Task: estimate the optPBE-vdW result for ordered Zn$_{0.5}$Hg$_{0.5}$O (space group C2/c, no. 15) (biaxially strained by -4.5% in the (001) plane).
Answer: computed E$_g$^dir 0.715 eV

Q: What does BEEF-vdW give for Pb$_2$CdSnSe$_4$ (space group R-3m, no. 166)?
A: The average electron effective mass is 0.14 mₑ.

Task: estimate the MACE-MPA-0 (machine-learned potential) result for NbNi$_2$ (space group I4/mmm, no. 139).
Answer: atomic volume 13 Å^3/atom

Task: estimate the HSE06 hybrid DFT result for RbNa$_4$AuP$_2$ (space group R-3m, no. 166).
Answer: crystal density 3.478 g/cm³, mean distance to the closest neighbouring atom 2.832 Å, lattice constant a 4.968 Å, c lattice constant 29.24 Å and mean distance between the Na site and its first-shell neighbors 3.263 Å

Q: What does HSE06 hybrid DFT give for Tl$_2$In$_3$P$_3$S$_3$ (space group Pm, no. 6)?
A: The frequency of the lowest Γ-point optical mode (negative values denote imaginary frequencies) is 27.08 cm-1.

Q: What does HSE06+D3(BJ) give for In$_3$Ga$_3$SSe$_5$ (space group Cm, no. 8) (biaxially strained by +1.5% in the (001) plane)?
A: The computed E$_g$^dir is 1.482 eV, the strain energy is 2.375 meV per atom and the average in-plane stress (tensile positive) is 0.955 GPa.

Task: estimate the PET-OMat-S (machine-learned potential) result for CrWPt$_2$ (space group C2/m, no. 12).
Answer: maximum zone-centre vibrational frequency of the computational cell 222.6 cm-1

Task: estimate the HSE06 hybrid DFT result for Ni$_3$Sn (space group P6$_3$/mmc, no. 194) (biaxially strained by -0.8% in the (10-10) plane).
Answer: atomic volume 12 Å^3/atom
In the lab, unstrained Ni3Sn (P63/mmc) shows a volume of 12.89 Å³/atom (diffraction).